Calculated properties

When intermetallic Mg2ScZn (space group #216) is calculated with r²SCAN, the electrical resistivity at 300 K is 13.6 μΩ-cm.

When Ba4Sr6PdPt (space group C2/m) is calculated with HSE, the calculated electronic band gap is 0.00 eV.

We ran HSE on AlOSe2Y (space group #129) (remark: without LO-TO splitting) and found that its highest Γ-point phonon frequency is 543 1/cm.

When Bi2InP2Tl3 (space group #5) is calculated with r²SCAN (remark: doubtful: differences from other cells or methods may come from unequal k-meshes, smearings or other settings; without LO-TO splitting), the highest Γ-point phonon frequency is 288 1/cm.

When MoN (space group P63/mmc) (-0.75% uniaxial strain along [0001]) is calculated with r²SCAN, the cell volume per atom is 9.9 Å3/atom. When unstrained MoN (P63mc) is measured, the volume is 10.01 Å³/atom (diffraction).

We ran HSE on the sodium tin magnesium telluride Na2SnMg2Te4 (space group #12) (remark: without LO-TO splitting) and found that its highest Γ-point phonon frequency is 302 1/cm.

We ran GGA-PBEsol on Ba3S2Se (space group #164) and found that its Debye temperature Θ_D from the average sound velocity is 238.2 K.

We ran GGA-PBEsol on GeSiCSn (space group Cc) (at 10 GPa) and found that its lowest zone-center optical phonon frequency (negative if imaginary) is 85.15 1/cm.

We ran vdW-DF3-opt2 on the barium lithium gold arsenide Ba2LiAuAs2 (space group #187) (biaxially strained by +2% in the (10-10) plane) and found that its DOS within ~0.2 eV of E_F is 0.026 states/eV per atom.

When intermetallic RuRh4Co5 (space group #123) is calculated with r²SCAN (remark: without LO-TO splitting), the highest Γ-point phonon frequency is 246 1/cm.

When Ag2ZnAsS4 (space group I-42m) (on the lattice of Cu2ZnAsS4) is calculated with GGA-PBEsol, the DOS within ~0.2 eV of E_F is 0.274 states/eV per atom.

When Zn4TeS3 (space group P63mc) is calculated with r²SCAN, the formation energy per atom is -0.85 eV per atom.

We ran HSE12s on the gold rhodium oxide AuRhO2 (space group #194) and found that its bulk modulus K is 202 GPa.

We ran r²SCAN on intermetallic Ti5WAu2 (space group #115) and found that its electrical resistivity at 300 K is 62.0 μΩ-cm.

We ran HLE17 on BaZrO3 (space group I4/mcm) (+4.5% shear strain between [110] and [001]) and found that its calculated electronic band gap is 3.46 eV. Measurements on unstrained BaZrO3 (Pm-3m) find a band gap of 5.1 eV (powder, UV-vis diffuse reflectance).

We ran LDA on the indium yttrium oxide InYO2 (space group #166) and found that its DOS within ~0.2 eV of E_F is 0.203 states/eV per atom and its average Fermi velocity is 5.421 10⁵ m/s.